DFT results

| Crystal | Space group | Case | Method | Remark | Result | experiment |
|---|---|---|---|---|---|---|
| chalcopyrite AgGaSe2 | I-42d | - | r2SCAN | - | D_calc 5.60 g/cc; energy relative to competing phases -40 meV/atom; energy of cohesion 3.23 eV/atom | density 5.71 g/cm³ (single crystal), cohesive energy 3.651 eV per atom (mass spectrometry) |
| hexagonal Ti16C8BiAs7 | P-6m2 | - | r2SCAN | - | net magnetization 0.00 μB/atom | - |
| trigonal MnFeGe | P-3m1 | (10-12) surface | r2SCAN | - | electron work function 4.43 eV | - |
| CdPdTeO6 | P-31c | - | r2SCAN+rVV10 | - | atomic volume 12.2 A^3/atom | - |
| orthorhombic Y2HfS5 | Pnma | - | G0W0 from r2SCAN | - | theoretical G₀W₀ gap 2.33 eV | - |
| Zr6Ni16Ge7 | Fm-3m | - | r2SCAN | - | average vacancy-set energy 1.58 eV | - |
| monazite-type lanthanum arsenate | P21/c | - | RPBE | +0.37 eV on another face | E_ads(H) from RPBE 0.61 eV | - |
| tetragonal ErZn12 | I4/mmm | - | OFR2 | - | E_f -0.20 eV/atom | - |
| tetragonal Ca4In2O | I41/amd | - | HSE06 | - | theoretical energy band gap 0.00 eV | - |
| hexagonal Y2InS | P63/mmc | - | r2SCAN | - | B0 72 GPa | - |
| triclinic copper(II) hexafluorotitanate (CuTiF6) | P-1 | (010) surface | r2SCAN+rVV10 | - | VBM depth below vacuum (semi-local functional) 8.05 eV; EA (semi-local DFT) 6.91 eV | - |
| orthorhombic bismuth tribromide (BiBr3) | Pnma | spin polarization neglected | r2SCAN | - | atomic volume 33.9 A^3/atom | BiBr3 (C2/m): volume 36.37 Å³/atom (diffraction) |
| triclinic CoAu2O5 | P-1 | (01-1) surface | r2SCAN | - | electron work function 6.74 eV | - |
| Gd3CuO6 | Cmc21 | - | r2SCAN | the magnetic order is undecided | net magnetization 1.90 μB/atom | - |
| monoclinic CrTeSe4 | P2/m | - | r2SCAN+rVV10 | the magnetic order is undecided | net magnetization 0.36 μB/atom | - |
| orthorhombic Ti3Nb2MoB4 | Amm2 | - | RPBE | −1.00 eV and −1.09 eV on other faces | E_ads(H) from RPBE -1.25 eV | - |
| orthorhombic Cd2ZnSe3 | Imm2 | (010) surface | HSE06, as a correction to r2SCAN+rVV10 | - | ionization energy I from DFT-HSE06 6.17 eV; electron affinity χ of the lowest-energy surface calculated with HSE06 4.39 eV | - |
| Tl6SnBr8 | Fm-3m | - | r2SCAN+rVV10 | - | D_calc 5.78 g/cc; energy relative to competing phases 54 meV/atom; energy of cohesion 2.85 eV/atom | - |
| trigonal Ba7SrPt8Te8O48 | P312 | - | r2SCANh | - | theoretical fundamental gap including spin–orbit effects 3.48 eV; D_calc 6.67 g/cc; energy relative to competing phases 3 meV/atom | - |
| Al2Te3 | R-3c | (0001) surface | band alignment in G0W0 (on r2SCAN's bands) | - | G₀W₀ ionization energy (IE) of the lowest-energy facet 6.22 eV; depth of the G0W0 conduction band minimum below the vacuum level at the most stable surface 5.28 eV | - |
| Ag2HgSiTeS3 | Cm | (010) surface | the study of adsorption in HSE06 (starting from r2SCAN+rVV10's structures) | - | CO adsorption energy (HSE06) -0.25 eV | - |
| rhombohedral Sb2Te2S | R-3m | - | r2SCAN+rVV10 | - | theoretical monolayer Eg,dir − Eg 0.19 eV; single-layer E_vac − E_VBM (E_vac − EF for a metal) 5.126 eV; ΔE_vac across an isolated layer 0.00 eV; theoretical band gap increase from bulk to freestanding monolayer 0.66 eV; areal magnetization of an isolated monolayer 0 μB per nm² | - |
| monoclinic ordered Mg0.6Hg0.4Se | C2 | - | r2SCAN+rVV10 | - | shear modulus G 15 GPa; Young's modulus 41 GPa | - |
| tetragonal Ti3B2 | P4/mbm | - | PBEsol | - | B0 190 GPa | - |
| hexagonal Gd2Co7B3 | P6/mmm | - | r2SCAN | the magnetic order is undecided | largest atomic magnetic moment 7.30 μ_B; magnetisation μ0M 0.12 T; absolute spin polarisation at the Fermi level 53 %; energy of the lowest non-ferromagnetic order relative to the ferromagnetic state -51 meV per magnetic atom | saturation moment per atom 0.817 μB |
| cubic TiPt12In3 | Im-3m | - | r2SCAN | - | atomic volume 15.9 A^3/atom | - |
| tetragonal LaCu9Zn2 | I41/amd | (210) surface | RPBE | - | E_ads(H) from RPBE -0.282 eV; RPBE-calculated adsorption energy E_ads for CO -0.62 eV; RPBE ΔΔE_ads (H − CO) 0.34 eV | - |
| Cu4GaP10 | R3m | - | r2SCAN | - | D_calc 4.16 g/cc; energy relative to competing phases 64 meV/atom; energy of cohesion 3.63 eV/atom; density of states at the Fermi energy 0.29 per eV per atom | - |
| tetragonal Fe3Ni4 | I4/mmm | neutral Ni vacancy defect, Ni-rich | r2SCAN | - | defect formation energy 0.91 eV | - |
| tetragonal Y3RuCu2 | P4/mmm | - | r2SCAN | - | square root of the Fermi-surface average of v_F² 5.51 10⁵ m/s; plasma frequency along the a axis 4.53 eV; plasma frequency for light polarized along b 4.53 eV; ωp,c 4.77 eV | - |
| rhombohedral Co10Ge3O16 | R-3m | - | r2SCAN | the magnetic order is undecided | largest atomic magnetic moment 2.55 μ_B; magnetisation μ0M 0.24 T; energy of the lowest non-ferromagnetic order relative to the ferromagnetic state -44 meV per magnetic atom | - |
| monoclinic Ag16Cd7SnSi8S32 | Cm | - | HSEsol | - | net magnetization 0.00 μB/atom | - |